Calculated properties

formula & space group & method & formation energy [eV per atom] & experiment \\
\hline
Hf4NbC4N & I4/m & r²SCAN & -1.2 & - \\
Sc$_{3}$Ge$_{2}$Sb & Pmmn, No. 59 & r²SCAN+rVV10 & -0.9 & - \\
Mg$_{3}$Ge$_{3}$V$_{2}$O$_{12}$ & R3, No. 146 & r²SCAN+U & -2.4 & - \\
CuBe$_{2}$AlTe$_{4}$ & I$\bar{4}$, No. 82 & r²SCAN+rVV10 & -0.4 & - \\
MoIrPd & P2/m & r²SCAN & -0.2 & - \\
CsTlSrPbF$_{6}$ & Cmcm, No. 63 & PBE0 & -2.8 & - \\
LaSmO$_{2}$I$_{2}$ & Pmma, No. 51 & r²SCAN & -3.0 & - \\
ZnInF$_{3}$ & Pm$\bar{3}$m, No. 221 & r²SCAN & -2.2 & - \\
Cd$_{3}$Sb$_{2}$O$_{6}$ & Pbam, No. 55 & r²SCAN & -1.3 & - \\
KLaS$_{2}$ (potassium lanthanum sulfide) & R$\bar{3}$m, No. 166 & r²SCAN+rVV10 & -2.2 & - \\
MoB$_{2}$O$_{6}$ & P2/c, No. 13 & r²SCAN & -2.3 & - \\
ordered Sr$_{0.5}$Ca$_{0.5}$Zr$_{0.5}$Ti$_{0.5}$N$_{2}$ & P4mm, No. 99 & HSEsol & -1.5 & - \\
Sr$_{16}$AuZr$_{7}$O$_{32}$ & P$\bar{1}$, No. 2 & GGA-PBEsol & -3.0 & - \\
V$_{16}$Cd$_{8}$C$_{11}$ & R$\bar{3}$m, No. 166 & r²SCAN & -0.4 & - \\
GeSi5C6 & P3m1 & r²SCAN+rVV10 & -0.2 & - \\
Na$_{2}$MoO$_{3}$ & P$\bar{1}$, No. 2 & r²SCAN+U & -2.0 & - \\
PmAl3 & P63/mmc & r²SCAN & -0.5 & - \\
Cu$_{3}$VTe$_{3}$Se & R3m, No. 160 & r²SCAN & 0.1 & - \\
LuYO$_{3}$ & R$\bar{3}$, No. 148 & HSE06+D3 & -3.7 & - \\
Ba3Ge2O4 & R-3m & r²SCAN+rVV10 & -2.2 & - \\
Na2ZnSiTe4 & I-42m & r²SCAN+rVV10 & -0.5 & - \\
Mg$_{2}$Ta$_{2}$Mo$_{3}$N$_{8}$ & Cmcm, No. 63 & r²SCAN & -1.1 & - \\
CsC$_{4}$ & R$\bar{3}$m, No. 166 & r²SCAN+rVV10 & -0.1 & - \\
ordered Cs$_{1.5}$K$_{0.5}$TeO$_{3}$ & P321, No. 150 & r²SCANh & -1.6 & - \\
Hf$_{2}$TaO$_{2}$N$_{3}$ & Cmcm, No. 63 & HSE06 & -2.3 & - \\
Ba$_{31}$YO$_{31}$N & C2/m, No. 12 & GGA-PBEsol & -2.6 & - \\
MnFe$_{6}$Si & Pm$\bar{3}$, No. 200 & r²SCAN & 0.0 & - \\
Ti$_{4}$C$_{3}$Bi$_{2}$ & P$\bar{3}$m1, No. 164 & r²SCAN & -0.7 & - \\
Cu$_{2}$CdSiS$_{4}$ & Pnma, No. 62 & r²SCAN+rVV10 & -0.6 & - \\
Ca$_{6}$Lu$_{4}$CoNi$_{15}$GaSi$_{3}$ & P$\bar{1}$, No. 2 & r²SCAN & -0.4 & - \\
SbO$_{2}$F & C2/c, No. 15 & r²SCAN+rVV10 & -1.7 & - \\
IrGa & P213 & r²SCAN & -0.4 & IrGa (Pm-3m): formation enthalpy -86.6 kJ/mol (298 K, direct synthesis calorimetry) \\